PBEsol predicts that cubic Na2KP (Fm-3m) has a bulk modulus K of 25 GPa. RPA@r2SCAN gives CrB-type SrSi (Cmcm) an E_f of -0.50 eV atom⁻¹. As measured, it has a formation enthalpy of -103.4 kJ/mol (powder, 298 K, Knudsen effusion mass spectrometry and weight loss). optB88-vdW gives orthorhombic CdSr2Sb2 (Cmc21) a mean atomic volume of 34.5 Å³ per atom. PBEsol+D3(BJ) predicts that Li2O (Fm-3m) (-0.5% uniaxial strain along [001]) has a strain energy per atom of 0.120 meV atom⁻¹ and an axial stress under uniaxial loading (tensile positive) of -1.017 GPa. HISS+SOC predicts that orthorhombic Ca3BaSbTe2Cl (Immm) has a computed band gap of 1.50 eV. MACE-MPA-0 (machine-learned potential) gives In4BAs2PSb2 (Cm) (-2.4% biaxial strain in the (001) plane) a lowest optical phonon frequency at Γ (imaginary shown as negative) of 44.11 cm-1. GLLB-SC gives zinc-blende MgTe (-3% biaxial strain in the (111) plane) a computed band gap of 4.35 eV. In experiments on unstrained MgTe (zincblende, F-43m), the band gap is 3.4 eV (direct, low temperature). RS-DDH gives tetragonal BeO (P42/mnm) (-1.2% biaxial strain in the (100) plane) a computed lowest direct bandgap of 10.77 eV. When unstrained BeO (P63mc) is measured, the band gap is 10.5 eV. LDA gives monoclinic SnZnCa (C2/m) a N(E) within ~0.2 eV of EF of 0.376 states/eV per atom. MS2 gives rhombohedral InTi2N (R3m) a N(E) within ~0.2 eV of EF of 0.550 states/eV per atom and a mean Fermi speed of 2.853 10⁵ m/s. rVV10 gives trigonal TiHf2S6 (P-3m1) (-1% biaxial strain in the (0001) plane) a lowest optical phonon frequency at Γ (imaginary shown as negative) of -73.42 cm-1. PBEsol predicts that Sm2ZnGa (P4/mmm) has a mean atomic volume of 23.8 Å³ per atom. SOGGA predicts that CdMgZn3S2Te3 (Cm) has an electron effective mass m* of 0.13 m₀. PBEsol predicts that tetragonal ZnBa2Te2F2 (P-4m2) (+3.38% shear strain between [001] and [100]) has a lowest optical phonon frequency at Γ (imaginary shown as negative) of 59.78 cm-1, a relative permittivity εr (electronic contribution, averaged over directions) of 5.871 and a long-wavelength index of refraction (isotropic average) of 2.423. WC gives cubic Cu2Ge (Fm-3m) a N(E) within ~0.2 eV of EF of 0.374 states/eV per atom and a mean Fermi speed of 10.52 10⁵ m/s. PET-OMAD-S (machine-learned potential) gives monoclinic Ga2Al3Sb2As3 (Cm) a polycrystalline P-wave velocity of 4.744 km s⁻¹, a polycrystalline shear wave velocity of 2.697 km s⁻¹ and a Debye temperature (elastic) of 305.2 K. SevenNet-0 (machine-learned potential) predicts that monoclinic AuCuBa4O4Cl2 (C2/m) has a modulus of rigidity (Hill average) of 14.71 GPa, a Young's modulus (Voigt–Reuss–Hill average) of 39.99 GPa, a frequency of the highest optical mode at Γ in the computed cell of 607.3 cm-1, a ΔH_mix relative to Ba2AuO2Cl (R-3m) and Ba2CuO2Cl (R-3m) of -1.255 meV atom⁻¹, a polycrystalline Poisson's ratio ν (Hill average) of 0.359 and a polycrystalline P-wave velocity of 3.664 km s⁻¹. r2SCAN predicts that MgYCu2 (Fm-3m) has an electron mean free path at 300 K of 3.838 nm. r2SCAN+D3(BJ) gives rhombohedral ZnBaAsI (R-3m) an E_f of -1.27 eV atom⁻¹. r2SCAN gives rhombohedral Ir2Nb3Ti3 (R32) (remark: doubtful: the average over energy may be far from the value at the Fermi level itself, and can even change the other way) a N(E) within ~0.2 eV of EF of 0.702 states/eV per atom. r2SCAN gives CaMgInZn3 (I4/mmm) an E_f of -0.11 eV atom⁻¹. r2SCAN+SOC gives tetragonal Pd2NbTa (P4/mmm) an E_f of -0.29 eV atom⁻¹. HSE06+D3(BJ) predicts that trigonal Ti2WTaS8 (P3m1) has a computed band gap of 0.00 eV. LDA predicts that tetragonal Cu2Zr8InMg (I4/mmm) has a N(E) within ~0.4 eV of EF of 0.812 states/eV per atom. PBEsol gives rhombohedral YTlTe2 (R3m) an εs of 24.0. SevenNet-l3i5 (machine-learned potential) predicts that orthorhombic AuScC2 (Amm2) (remark: doubtful: it relaxed to a cell whose proportions differ from the given one's by over 8%) has a lowest optical phonon frequency at Γ (imaginary shown as negative) of -157.8 cm-1. rVV10 predicts that monoclinic Hg2Sn2STe2Se (Pm) has a computed band gap of 0.00 eV. BEEF-vdW predicts that PdSn2 (Pnnm) has a N(E) within ~0.2 eV of EF of 0.446 states/eV per atom, a modulus of rigidity (Hill average) of 20.30 GPa, a Young's modulus (Voigt–Reuss–Hill average) of 54.97 GPa, a polycrystalline Poisson's ratio ν (Hill average) of 0.354, a polycrystalline P-wave velocity of 3.369 km s⁻¹ and a polycrystalline shear wave velocity of 1.601 km s⁻¹. r2SCAN predicts that rhombohedral Zn3Hg2Se4Te (R3m) (-0.5% biaxial strain in the (0001) plane) has a mean atomic volume of 26.4 Å³ per atom. AM05 predicts that rhombohedral Sn2Ni3Au2 (R-3m) has a N(E) within ~0.2 eV of EF of 0.454 states/eV per atom. r2SCAN gives monoclinic Pb2Mg4Se5S (C2/m) (remark: doubtful) an electron effective mass m* of 0.34 m₀. optB88-vdW gives orthorhombic Ag2AsS3 (Imm2) a mean atomic volume of 22.9 Å³ per atom.